Crystal & Symmetry & System & Method & Remark & Result & measured \\
\hline
MoRe$_3$ & P-6m2 & - & SCAN & doubtful: it includes the strain energy of another functional's geometry & ΔH$_f$ 0.15 eV per atom & - \\
BiGeSbTe4 & - & two-dimensional (2D) nanosheet & GGA-PBEsol & doubtful & ionisation energy 4.67 eV & - \\
Mn3ZnF8 & P-42m & - & SevenNet-0 (machine-learned potential) & - & atomic volume 12.2 Å³/atom & - \\
YInGaSb$_3$ & C2/m & - & LAK & - & calculated energy band gap 0.00 eV & - \\
hafnium carbide & Fm-3m & using the TaC cell parameters & MACE-MPA-0 (machine-learned potential) & - & polycrystalline longitudinal sound velocity 7.323 km s⁻¹; polycrystalline shear wave velocity 4.304 km s⁻¹; Debye temperature from elastic constants 635.5 K & unstrained HfC (Fm-3m): Debye temperature = 549 K (calorimetric, per gram-atom of alloy, low-temperature heat capacity) \\
Ga8P3As5 & Amm2 & - & DFT-LDA & - & calculated energy band gap 0.87 eV & - \\
MnFe$_2$CoNi$_8$ & Pmm2 & - & PET-OMat-S (machine-learned potential) & - & ΔH$_f$ -0.09 eV per atom & - \\
IrO2 & P42/mnm & at 8 GPa & r²SCAN & - & D(E) averaged from about 0.2 eV below to about 0.2 eV above E$_F$ 0.452 states/eV per atom & - \\
W$_2$NbCrN$_4$ & P3m1 & (0001) plane strained biaxially by -2% & GGA-PBEsol & - & atomic volume 9.4 Å³/atom & - \\
Y$_2$Ru$_3$Fe$_3$Si$_4$ & P2/m & - & revPBE+U & - & magnetic moment 0.35 μB per atom & - \\
Ag$_2$Ge$_2$O$_3$ & R-3m & under an applied pressure of 6 GPa & PET-OMAD-S (machine-learned potential) & - & atomic volume 13.3 Å³/atom & - \\
GaIn$_2$P$_2$As & P3m1 & - & DFT-LDA & - & atomic volume 23.8 Å³/atom & - \\
NaLaZr$_2$O$_6$ & P4/mmm & - & r²SCAN & doubtful & hole effective mass (harmonic mean over directions) 1.712 m_e & - \\
nickel monoaluminide & R-3m & initial structure: C2/m & GGA-PBEsol & - & atomic volume 12.2 Å³/atom & NiAl (Pm-3m): volume = 11.96 Å³/atom (diffraction) \\
LuFe$_2$Pb$_2$ & I4/mmm & - & SevenNet-0 (machine-learned potential) & doubtful: it relaxed to a cell whose proportions differ from the given one's by over 8% & softest optical mode frequency at q = 0 (negative if unstable) 52.73 cm⁻¹ & - \\
Ba$_2$TiRuO$_6$ & Fm-3m & [110]–[001] shear strain: +4.5% & GGA-PBE & - & magnetic moment 0.20 μB per atom & - \\